Computed values

LDA predicts that MnFe2Al intermetallic [R-3m, rhombohedral] (biaxial ε∥ = +2%, (11-20) plane) has an out-of-plane strain normal to (11-20) of -1.198 %.

MACE-MPA-0 (machine-learned potential) predicts that CaAl2Si2O8 [P-3c1] has a volume of 13 Å3/atom. Measurements on CaAl2Si2O8 (P-1) find a volume of 12.85 Å³/atom (diffraction).

rev-vdW-DF2 predicts that Ge2BiSbS5 [R3m, rhombohedral] has a density of states within about 0.2 eV of the Fermi energy of 0.139 states/eV per atom.

PBEsol gives the copper manganese oxide CuMnO2 [P-1, triclinic] (biaxial ε∥ = +4.5%, (001) plane) a volume of 12 Å3/atom. Measurements on unstrained CuMnO2 (C2/m) find a volume of 11.38 Å³/atom (diffraction).

r2SCAN+rVV10 predicts that Cs2BiPb3 [R-3m] (remark: doubtful) has a density of states within about 0.2 eV of the Fermi energy of 0.523 states/eV per atom.

PBEsol gives HCrO2 [Pm, monoclinic] (-1.2% uniaxial strain parallel to [001]) a unit cell dimension a of 4.673 Å, a length of lattice vector b of 2.984 Å, a c of 5.004 Å, a density of 4.266 g cm⁻³, a mean nearest-neighbour distance of 1.387 Å and a minimum first-shell distance around Cr of 1.973 Å. As measured, unstrained HCrO2 (bracewellite, Pnma) has a density of 4.47 g/cm³ (single crystal).

PBE gives Li2PdAu intermetallic [Fm-3m, cubic] a volume of 14 Å3/atom.

rSCAN predicts that the lead ruthenium phosphide PbRuP2 [R3m, rhombohedral] (at 4 GPa) has a density of states within about 0.2 eV of the Fermi energy of 0.570 states/eV per atom and a mean Fermi velocity ⟨vF⟩ of 5.020 10⁵ m/s.

LDA (VWN) predicts that CsKBr2 [P-3m1] has a CBM effective mass of 0.36 m0.

PBE gives the niobium chromium boride NbCr5B3 [Pmma, orthorhombic] a unit cell dimension a of 10.04 Å, a length of lattice vector b of 2.988 Å and a c of 6.143 Å.

PBE gives PdCoOS [R3m, rhombohedral] a mean Fermi velocity ⟨vF⟩ of 3.046 10⁵ m/s.

PBEsol predicts that the potassium magnesium hafnium oxide K2MgHfO4 [C2/m, monoclinic] (+2% uniaxial strain parallel to [001]) has a CBM effective mass of 0.78 m0.